When Hf$_{2}$PtS$_{4}$Se$_{2}$ in P3m1 is calculated with r2SCAN+D3(BJ), the volume per atom is 22.1 A^3/atom.

When CsInW$_{2}$O$_{8}$ in P$\bar{3}$m1 (-3% biaxial strain in the (10-10) plane) is calculated with SevenNet-l3i5 (machine-learned potential), the volume per atom is 21.1 A^3/atom.

When InAl2BP4 in R3m (at 16 GPa) is calculated with mBEEF, the volume per atom is 16.9 A^3/atom.

When TaPt2 in Cmcm is calculated with r2SCAN meta-GGA, the volume per atom is 16.1 A^3/atom. Measurements on it find a volume of 15.90 Å³/atom (diffraction).

We ran rVV10 on C2BiSbO6 in R3m and found that its volume per atom is 13.6 A^3/atom.

We ran DFT-LDA on Tl2TaSI5 in I4mm and found that its volume per atom is 33.2 A^3/atom.

When GaAlAsN in R3m is calculated with r2SCAN meta-GGA, the volume per atom is 16.3 A^3/atom.

When SrRu$_{2}$SiP in I4mm is calculated with HISS, the volume per atom is 17.7 A^3/atom.

We ran mBEEF on BaLaCoO$_{4}$ in I4mm and found that its volume per atom is 14.4 A^3/atom.

We ran r2SCAN meta-GGA on CuAg$_{2}$SnTe$_{4}$ in I$\bar{4}$2m and found that its volume per atom is 30.9 A^3/atom.

We ran GGA-PBEsol on Y$_{4}$ZrScZn$_{6}$ in C2/m and found that its volume per atom is 20.5 A^3/atom.

We ran PET-OMAD-S (machine-learned potential) on K2NiF4-type Ba$_{2}$ZrO$_{4}$ and found that its volume per atom is 16.6 A^3/atom. In experiments on it, the volume is 17.16 Å³/atom (diffraction).

We ran r2SCAN meta-GGA on Nb3Si2 in P4/mbm and found that its volume per atom is 15.9 A^3/atom.

We ran MACE-MPA-0 (machine-learned potential) on PtNiSi in P3m1 and found that its volume per atom is 13.8 A^3/atom.

We ran PBEsol+D3(BJ) on KRbMg2Sb2 in P4mm and found that its volume per atom is 30.6 A^3/atom.

When CrTiSi3C5 in P3m1 (+1% biaxial strain in the (0001) plane) is calculated with HSE06 hybrid DFT, the volume per atom is 11.2 A^3/atom.